Simulation summary

Sc₂Rh₃In₂ (R3̄m) was studied in r2SCAN, where its ΔH_f equals -0.8 eV/atom. ordered Ta₀.₅Nb₀.₅Rh₂Al₃ (I4/mmm) was studied in WC+SOC, where its theoretical band gap equals 0.0 eV. Within PET-OMat-S (machine-learned potential), NiIn₂ (P4/mmm) is found to have a frequency of the lowest Γ-point optical mode (negative values denote imaginary frequencies) of 67.17 cm-1. Within PBEsol, CsCuC₂ (P4/mmm) (remark: without LO-TO splitting) is found to have a top zone-centre optical mode of 1954 cm-1. When CsCuC2 (P42/mmc) is measured, the highest zone-centre phonon is 1945 cm⁻¹ (powder, Raman). Within HSE06+D3, 3R-WS2 (R3m) (-0.8% uniaxial strain along [1-100]) (remark: without LO-TO splitting) is found to have a top zone-centre optical mode of 459 cm-1. In experiments on WS2 (P63/mmc), the highest zone-centre phonon is 438 cm⁻¹ (at 300 K, by infrared reflectance, on a pressed pellet). Within PBEsol, ZrMo₂AlN₄ (P3m1) (cell parameters taken from WMo₂AlN₄) is found to have a density of states N(E) averaged over approximately E_F ± 0.2 eV of 0.515 states/eV per atom. Mn₆GaSn₂Si₃ (Cmmm) (external pressure of 4 GPa) was studied in PBEsol, where its longest Mn–X distance (X = first-shell neighbor) equals 2.794 Å and its volume change equals -3.868 %. MoNiCu (P6̄m2) was studied in HSE06, where its frequency of the lowest Γ-point optical mode (negative values denote imaginary frequencies) equals 103.8 cm-1. Within HSE06, BaYCuSe₃ (Cmcm) is found to have a theoretical band gap of 1.8 eV. MnPd (Cmmm) was studied in LDA (remark: not the ground state), where its density of states N(E) averaged over approximately E_F ± 0.2 eV equals 0.582 states/eV per atom, its spin polarisation of the electronic states near the Fermi level equals -25.96 % and its maximum local spin moment equals 3.639 Bohr magnetons. Experimentally, MnPd (P4/mmm) has an ordered moment of 4.4 μB (for Mn, neutron diffraction). Within PBEsol, BaNbP2O8 (C2/m) (remark: without LO-TO splitting) is found to have a top zone-centre optical mode of 1155 cm-1. Within PBEsol, ordered Ga₁.₅Al₁.₅NAs₂ (P3m1) (remark: without LO-TO splitting) is found to have a top zone-centre optical mode of 676 cm-1. TiNiC (P-62m) was studied in SevenNet-l3i5 (machine-learned potential), where its stiffness matrix element C44 equals 102.2 GPa, its Poisson's ratio (Hill) equals 0.370, its aggregate compressional wave velocity V_P equals 6.335 km/s, its transverse sound velocity v_t of the polycrystalline aggregate equals 2.877 km/s and its θ_D from elastic constants equals 448.8 K. Within LDA, Mg2Hg4TeSSe4 (C2/m) (remark: doubtful: the cell isn't fully relaxed) is found to have a density of states N(E) averaged over approximately E_F ± 0.4 eV of 0.331 states/eV per atom. Within MS-PBEl, YAgGe (P6₃mc) is found to have a theoretical band gap of 0.0 eV. RhNiHg₂ (P4/mmm) was studied in HSE06, where its density of states N(E) averaged over approximately E_F ± 0.2 eV equals 0.192 states/eV per atom, its average Fermi velocity equals 8.762 10⁵ m/s, its G_H equals 52.92 GPa, its VRH Young's modulus equals 141.9 GPa, its stiffness matrix element C11 equals 238.9 GPa and its stiffness matrix element C12 equals 76.36 GPa. MnCo₃Ga₄ (P4/mmm) (+3% strain along [001], no Poisson relaxation) was studied in r2SCAN, where its mean distance to the closest neighbouring atom equals 2.510 Å, its minimum first-shell coordination distance d_min of Ga equals 2.478 Å and its longest Ga–X distance (X = first-shell neighbor) equals 2.887 Å. HgHfO₃ (R3̄c) was studied in mBEEF, where its hole conductivity effective mass (directional harmonic mean) equals 3.592 m₀. BaSrOsH6 (F-43m) was studied in HSE06, where its theoretical band gap equals 3.4 eV. Within PBEsol, SrPdAs (P63/mmc) is found to have a ΔH_f of -1.0 eV/atom. PdZn (P2₁3) was studied in r2SCAN, where its electron-phonon mass enhancement parameter λ equals 0.394 and its electronic mean free path ℓ at 300 K equals 8.290 nm. Within PBEsol, ordered Cd₀.₅Hg₀.₅S (P4̄m2) (remark: without LO-TO splitting) is found to have a top zone-centre optical mode of 280 cm-1. Within r2SCAN, barium zincate (Cmcm) ((001) plane strained biaxially by -1%) is found to have a strain-induced change in total energy of 2.356 meV/atom and an average in-plane normal stress (+ tensile, − compressive) of -2.387 GPa. Within r2SCAN, CdZn₅S₄Se₂ (P3m1) (shear strain of +6.75% between the [0001] and [112̄0] directions) is found to have an ε(0) of 9.